Formula	Space group	Case	measured	Functional	Remark	Result
ordered Mg0.5Zn0.5O	P3m1, No. 156	(10-10)-plane biaxial strain: -1%	-	rigid-ion Morse (force field)	-	energy relative to the unstrained cell 0.958 meV/atom; mean in-plane stress, positive in tension -1.294 GPa
CuLiO6Os2	R32, No. 155	-	-	PBE	-	density of states within about 0.2 eV of the Fermi level 0.679 states/eV per atom
As2In3Sb	P3m1, No. 156	-	-	PBEsol	-	shear modulus (Hill average) 23.38 GPa; Young's modulus (Hill average) 60.70 GPa; elastic constant C11 85.10 GPa; elastic constant C12 35.16 GPa; elastic constant C13 28.91 GPa; elastic constant C33 94.55 GPa
Al4Cu3Pt	P4/mmm, No. 123	-	-	PBEsol	-	volume 13.4 Å³ per atom
MgP4Rh6	P-6m2, No. 187	-	a = 7.029, c = 3.519 Å (X-ray diffraction)	r2SCAN	-	lattice constant a 7.027 Å; lattice constant c 3.533 Å; density 8.416 g/cm³; mean distance to the nearest neighbour 2.406 Å; shortest distance from Mg to its first shell of neighbours 2.874 Å; longest distance from Mg to its first shell of neighbours 2.931 Å
AlInO3	Pm-3m, No. 221	-	-	MACE-MPA-0 (machine-learned potential)	-	energy of formation -2.02 eV per atom
ordered Cd0.25Zn0.75S	P3m1, No. 156	(10-10)-plane biaxial strain: +0.75%	-	PBE	-	lowest optical phonon at the zone centre (negative if imaginary) 43.18 cm⁻¹; mean electronic relative permittivity 5.989
Si2N2O	Cmc21	-3.6% biaxial strain in the (010) plane	-	PBEsol	-	longest distance from O to its first shell of neighbours 1.622 Å; strain normal to the (010) plane 1.418 %
GaTe8V4	F-43m, No. 216	-	-	SevenNet-0 (machine-learned potential)	without LO-TO splitting	top optical phonon 209 cm⁻¹
ordered Sn1.5Si1.5N4	Pm, No. 6	(010) biaxial strain, ε∥ = +2.4%, ε⊥ = 0	-	LDA	-	calculated smallest direct gap 1.268 eV
4H-CSi	-	(0001)-plane biaxial strain: -1.5%	unstrained CSi (3C, F-43m): smallest direct gap 6.0 eV (298 K)	PBE	-	calculated smallest direct gap 3.282 eV
Al2BiLaO6	P-3m1, No. 164	-	-	r2SCAN	-	energy of formation -2.74 eV per atom
Ru3Ti	Immm	-	-	PET-MAD-S 1.6 (machine-learned potential)	-	lowest optical phonon at the zone centre (negative if imaginary) -79.64 cm⁻¹
IKO6Pb2	Fm-3m, No. 225	-	-	optB88-vdW	-	calculated smallest direct gap 2.168 eV
CoPtAgAl	F-43m	-	-	PET-OMat-S (machine-learned potential)	-	volume 14.5 Å³ per atom
AlN	F-43m	+1% uniaxial strain along [001]	unstrained AlN (P63mc): volume 10.43 Å³/atom (diffraction)	MEAM (force field)	-	volume 10.4 Å³ per atom
ordered SrZr0.5Ti0.5O3	P4/mmm, No. 123	-	-	r²SCAN+rVV10	-	energy of formation -3.55 eV per atom
CaCdO4Sn2	Pm, No. 6	at 3 GPa	-	PBE	-	volume 18.2 Å³ per atom
GeNbSi7W3	Cm, No. 8	-	-	r2SCAN	-	calculated band gap 0.00 eV
hexagonal GaN	-	-	bulk modulus 180 GPa	PBE	-	bulk modulus 171 GPa
S	P3_221, No. 154	-	-	GW (G0W0 from PBE)	-	calculated smallest direct gap 3.460 eV
NV4	Pm-3m, No. 221	-	-	PBE	-	density of states within about 0.2 eV of the Fermi level 1.234 states/eV per atom
ordered In0.8Al0.2As	R3m, No. 160	-	-	r2SCAN	-	lattice constant a 4.258 Å; lattice constant c 52.18 Å; density 5.233 g/cm³; mean distance to the nearest neighbour 2.583 Å; shortest distance from As to its first shell of neighbours 2.450 Å; longest distance from As to its first shell of neighbours 2.657 Å
ordered Mo0.5W0.5Co2	F-43m, No. 216	-	-	EAM (force field)	-	lowest optical phonon at the zone centre (negative if imaginary) 49.56 cm⁻¹